1. ordered Hg₀.₅Cd₀.₅Se in P3m1, P = 3 GPa: DFT-PBE mean atomic volume 28.5 Å^3/atom
2. LuPrSn₆ in P4/mmm: SevenNet-0 (machine-learned potential) mean atomic volume 26.7 Å^3/atom
3. Ge₂Y₂Te₅ in P-3m1: DFT (LDA) mean atomic volume 28.8 Å^3/atom
4. Ga3AlAs3Sb in Pmm2: DFT-PBEsol mean atomic volume 24.2 Å^3/atom
5. SrAu₂As₂ in P4/nmm: SevenNet-l3i5 (machine-learned potential) mean atomic volume 22.9 Å^3/atom
6. α-PtO2 in P-3m1: PET-MAD-S 1.6+D3(BJ) (machine-learned potential) mean atomic volume 11.5 Å^3/atom
7. wurtzite GaP in P63mc, +3% biaxial strain in the (0001) plane: GFN1-xTB (tight binding) mean atomic volume 23.6 Å^3/atom; vs measured: unstrained GaP (F-43m): volume = 20.24 Å³/atom (diffraction)
8. infinite-layer CaCoO₂ in P4/mmm: SevenNet-l3i5 (machine-learned potential) mean atomic volume 12.2 Å^3/atom
9. Hf3ZrC3N in Pmmm: MACE-MPA-0 (machine-learned potential) mean atomic volume 12.4 Å^3/atom
10. CuAu-ordered CuInTe2 in P-4m2, at 2 GPa: DFT (LDA) mean atomic volume 28.3 Å^3/atom; vs measured: CuInTe2 (I-42d) at ambient pressure: volume = 29.33 Å³/atom (diffraction)
11. ordered Si₂.₅Ge₀.₅C₂ in Imm2: TPSS mean atomic volume 11.9 Å^3/atom
12. BeZn₄Se₅ in I-4m2: DFT-PBE mean atomic volume 22.2 Å^3/atom
13. gray antimony (Sb), P = 1.5 GPa: SevenNet-l3i5 (machine-learned potential) mean atomic volume 30.9 Å^3/atom; vs measured: Sb (R-3m) at ambient pressure: volume = 30.20 Å³/atom (diffraction)
14. ordered ScGe₀.₅Si₀.₅ in Amm2: MACE-MPA-0 (machine-learned potential) mean atomic volume 18.6 Å^3/atom
15. beta-tridymite SiO2 in P63/mmc: non-SCC DFTB (tight binding) mean atomic volume 16.2 Å^3/atom; vs measured: volume = 15.23 Å³/atom (diffraction)
16. Zr2Ti2NbN5 in Immm: SevenNet-l3i5 (machine-learned potential) mean atomic volume 11.0 Å^3/atom
17. cubic titanium(IV) oxide in Fm-3m, P = 6 GPa: DFT (LDA) mean atomic volume 8.7 Å^3/atom; vs measured: TiO2 (P42/mnm) at ambient pressure: volume = 10.39 Å³/atom (300 K, diffraction)
18. In₆TeSSe₄ in Cm, under biaxial strain of -3.6% in the (001) plane: SevenNet-l3i5+D3(BJ) (machine-learned potential) mean atomic volume 27.2 Å^3/atom
19. Ni3SO6 in R3, +1.5% biaxial strain in the (0001) plane: DFT-PBE (remark: not the ground state) mean atomic volume 9.7 Å^3/atom
20. wurtzite gallium mononitride in P6₃mc, -1% [1-100] uniaxial strain: DFT-PBE mean atomic volume 11.7 Å^3/atom; vs measured: unstrained GaN (P63mc): volume = 11.52 Å³/atom (diffraction)
21. cubic AlLaO3 in Pm-3m, +2% uniaxial strain along [110]: r²SCAN+D3(BJ)-ATM+SOC mean atomic volume 10.9 Å^3/atom; vs measured: unstrained AlLaO3 (Pm-3m): volume = 11.08 Å³/atom (diffraction)
22. MgCd₅Se₅Te in Cm: DFT-PBEsol mean atomic volume 28.8 Å^3/atom
23. Ba₂BiTaO₆ in R-3, under biaxial strain of +2% in the (0001) plane: DFT-PBEsol mean atomic volume 16.0 Å^3/atom
24. WSSe in Cm, -1.5% [010] uniaxial strain: GFN1-xTB (tight binding) mean atomic volume 17.6 Å^3/atom